Computed values

KNa(N3)2 in P4/nbm
functional: r2SCAN meta-GGA
enthalpy of formation: -0.14 eV/atom

Cs2K7O3I3 in P4/mmm
functional: r2SCAN meta-GGA
V/N: 32.5 Å^3/atom

Os$_2$NaO$_2$Br$_6$ in Immm
functional: optB86b-vdW
enthalpy of formation: -0.70 eV/atom

Lu2PtH2Se in P-6m2
functional: r2SCAN+D3
V/N: 15.2 Å^3/atom

LaRhGeSi in Cmcm
functional: PBEsol, quasi-harmonic to first order
orientationally averaged linear TEC α at room temperature (GGA-PBEsol): 8.9 10⁻⁶/K
mean linear CTE (300–1000 K, PBEsol): 9.4 10⁻⁶/K
Grüneisen γ (PBEsol, 300 K): 1.51

HgLi$_2$SiTe$_4$ in I-42m, gap: HSE06, wavelength: 2000, thickness: 500
functional: r2SCAN+rVV10 with independent particles and HSE06's gap, where absorption reaches 1 per μm
threshold energy hν for an absorption coefficient of 1 per micron: 1.71 eV

ordered HoAg₂In₀.₅Al₀.₅ in P4/mmm, #123
functional: r2SCAN meta-GGA
enthalpy of formation: -0.38 eV/atom

MnFe$_2$Si in P4/mmm
functional: r2SCAN meta-GGA
theoretical density: 6.94 g/cm³
energy relative to competing phases: 40 meV atom⁻¹
cohesive energy E$_c$: 4.53 eV/atom
DOS at E$_F$: 0.30 per eV per atom

CaZn2 in Imma
functional: phonons alone in r2SCAN, at 300 K
r2SCAN electron mean free path at room temperature: 7.9 nm

Be$_2$IrRuLa in I4mm
functional: r2SCAN meta-GGA
V/N: 16.0 Å^3/atom

Ti$_2$MgO$_2$ in R-3m
functional: r2SCAN meta-GGA
theoretical density: 4.59 g/cm³
energy relative to competing phases: 49 meV atom⁻¹
cohesive energy E$_c$: 5.68 eV/atom
DOS at E$_F$: 0.30 per eV per atom

NaVWO6 in P1
functional: DFT-LDA
theoretical density: 5.70 g/cm³

W$_3$Nb$_5$Li$_5$O$_{24}$ in R3
functional: r2SCAN meta-GGA
remark: without LO-TO splitting
highest phonon wavenumber at q = 0 (without LO–TO splitting): 980 1/cm

LiCa2NiN2 in Pmmm
functional: r2SCAN+rVV10
V/N: 15.0 Å^3/atom

tetragonal zirconium oxide
functional: DD-r2SCANH with spin-orbit coupling
calculated band-gap energy: 6.39 eV
measured: band gap = 5.8 eV (tetragonal)

ordered LiMgGa$_{2.5}$Al$_{0.5}$ in P4/mmm
functional: GGA-PBEsol
V/N: 16.9 Å^3/atom

KCsS in Pnma
functional: GGA-PBEsol
enthalpy of formation: -1.08 eV/atom

TiOF2 in P4/mmm
functional: r2SCAN meta-GGA
V/N: 14.0 Å^3/atom

Mo$_2$WTe$_2$O$_{15}$ in R3c
functional: r2SCAN meta-GGA
net magnetization: 0.00 Bohr magnetons per atom

ordered Ga$_{0.5}$Al$_{0.5}$N in P-4m2, temperature: 300
functional: Boltzmann equation in PET-MAD (on a structure that the potential relaxed and DFT didn't)
isotropic average of the lattice thermal conductivity κ$_l$ at room temperature from MLP-based BTE calculations: 102.5 W/mK
largest principal value of the lattice thermal conductivity tensor at room temperature (machine learning interatomic potential, phonon BTE): 121.5 W/mK
Boltzmann-transport lattice thermal conductivity κ$_l$ along the poorest-conducting direction at room temperature from a machine-learned force field: 64.7 W/mK
lattice thermal conductivity anisotropy ratio κ$_{max}$/κ$_{min}$ at room temperature (BTE, machine-learned potential): 1.88
average isotopically pure lattice thermal conductivity at room temperature (BTE, machine-learning potential): 112.1 W/mK
mean relative phonon linewidth at room temperature (BTE, machine-learning potential): 0.2 %

GeSiO4 in Cmcm
functional: r2SCAN meta-GGA
rigidity modulus: 95.4 GPa
Young modulus: 233 GPa

AuK$_2$ in Fm-3m
functional: GGA-PBE
enthalpy of formation: -0.19 eV/atom

AlBrCl4 in C2/c
functional: rev-vdW-DF2
V/N: 26.1 Å^3/atom

Na2Tl2SiSe4 in C2/c
functional: r2SCAN meta-GGA
r2SCAN high-frequency relative permittivity: 5.87

ZrBa$_2$SeS$_3$ in Immm
functional: r2SCAN, of the electrons alone, at long wavelengths
birefringence: 0.202
index of refraction: 2.592

TlCa$_3$H$_4$ in P4/mmm
functional: r2SCAN meta-GGA
net magnetization: 0.09 Bohr magnetons per atom

Cu2TeBr6 in R-3
functional: r2SCAN+rVV10
hole effective mass in the heaviest direction: 7.24 m_0
VB1–VB2 splitting at the VBM: 0.25 eV
minimum energy separation to the next conduction band for states near the CBM: 0.17 eV
minimum splitting between the top two valence bands near the VBM: 0.00 eV
average in-plane m$_h$*: 3.35 m_0

Au$_5$Ca$_3$ in P-62m, wavelength: 633, thickness: 10
functional: GGA-PBEsol
colour coordinate b*: 11
chroma in the L*a*b* color space: 13
α$_{sol}$ (flat surface): 36 %
visible light transmission (VLT) at 10 nm film thickness: 41 %
hyperbolic bandwidth: 0.00 eV
absolute reflectance anisotropy between polarizations at 633 nm: 44 points

strontium bromoiodide in Pbcm
functional: r2SCAN+rVV10
net magnetization: 0.00 Bohr magnetons per atom

lead dibromide in Fm-3m
functional: r2SCAN+rVV10
V/N: 32.6 Å^3/atom
measured: PbBr2 (Pnma): volume = 30.34 Å³/atom (diffraction)

GaZnAgS$_3$ in Cm
functional: r2SCAN with independent particles and r2SCAN's gap
IPA optical dielectric constant: 6.30
spread in the absorption edge across light polarizations: 0.63 eV

SnCdK$_2$S$_4$ in C2
functional: r2SCAN meta-GGA
rigidity modulus: 10.4 GPa
Young modulus: 27.3 GPa